Comparing methods with experiment: volume

NaPF6 (Fm-3m). Calculations give 14.27 Å³/atom with r2SCAN+rVV10, 13.88 Å³/atom with LDA, 14.76 Å³/atom with AFQMC on the volume (with the RPA's size correction), 15.66 Å³/atom with PBE and 14.6 Å³/atom with r2SCAN. In the lab it is 13.79 Å³/atom (diffraction).

C2H3CdCl2N3S (P21/c). Calculations give 14.26 Å³/atom with r2SCAN+rVV10. Measurements give 14.77 Å³/atom (297 K, diffraction).

P3N5 (Imm2). Calculations give 10.89 Å³/atom with HSE06 and 10.3 Å³/atom with PBE. Measurements give 9.25 Å³/atom (diffraction).

cubic LaAlO3 (Pm-3m). Calculations give 10.92 Å³/atom with PET-OMAD-S (machine-learned potential), 10.5 Å³/atom with LDA, 11.08 Å³/atom with PBE, 10.73 Å³/atom with PBEsol and 10.77 Å³/atom with HSE06. Measurements give 11.11 Å³/atom (diffraction) and 11.08 Å³/atom (diffraction).